Computed values

Within PBEsol, SnSiGe2 in P-4m2 is found to have an a of 4.105 angstrom, a unit cell dimension c of 5.846 angstrom, a density ρ of 4.924 g cm⁻³ and a mean nearest-neighbour distance of 2.481 angstrom. Within PBEsol, Be2 Nb1 Si2 Y1 in P-3m1 is found to have an a of 3.723 angstrom, a unit cell dimension c of 7.317 angstrom, a density ρ of 4.840 g cm⁻³, a mean nearest-neighbour distance of 2.365 angstrom, a min. Y–1NN distance of 2.908 angstrom and a d_max from Y to its first coordination shell of 2.988 angstrom. Within PBEsol, γ-TaNO (-0.8% uniaxial strain along [001]) is found to have an a of 13.06 angstrom, a b-axis length of 3.871 angstrom, a unit cell dimension c of 6.645 angstrom, a density ρ of 8.722 g cm⁻³, a mean nearest-neighbour distance of 1.945 angstrom and a min. N–1NN distance of 1.921 angstrom. As measured, TaNO (C2/m) has a = 12.931, b = 3.874, c = 6.698 Å (powder X-ray diffraction, on the paper's own axes). La4MgOS6 in P63mc was studied in PBE, where its a equals 9.552 angstrom, its unit cell dimension c equals 6.841 angstrom, its density ρ equals 4.843 g cm⁻³, its mean nearest-neighbour distance equals 2.560 angstrom, its min. S–1NN distance equals 2.573 angstrom and its d_max from S to its first coordination shell equals 2.999 angstrom. Within PBEsol, alpha-CsPbI₃ in Pm-3m (at 2 GPa) is found to have an a of 6.072 angstrom, a density ρ of 5.347 g cm⁻³, a mean nearest-neighbour distance of 3.287 angstrom, a min. Pb–1NN distance of 3.036 angstrom, a d_max from Pb to its first coordination shell of 3.036 angstrom and a volumetric strain of -8.817 %. Experimentally, CsPbI3 (cubic perovskite, Pm-3m) at ambient pressure has a = 6.289 Å. Within r2SCAN, Al2 Lu1 O6 Sc1 in P2₁/c is found to have an a of 8.311 angstrom, a b-axis length of 5.165 angstrom, a unit cell dimension c of 5.185 angstrom, a density ρ of 5.527 g cm⁻³, a mean nearest-neighbour distance of 1.843 angstrom and a ∠(a, c) of the conventional cell of 92.98 °. Within PBEsol, Al1 Ga1 N2 in Pm (+1.2% biaxial strain in the (010) plane) is found to have an a of 7.545 angstrom, a b-axis length of 3.124 angstrom, a unit cell dimension c of 7.547 angstrom, a density ρ of 4.667 g cm⁻³, a mean nearest-neighbour distance of 1.918 angstrom and a min. Ga–1NN distance of 1.942 angstrom. Within PBE+U, Eu1 Ga1 Mg1 in Pnma is found to have an a of 7.906 angstrom, a b-axis length of 4.743 angstrom and a unit cell dimension c of 8.523 angstrom.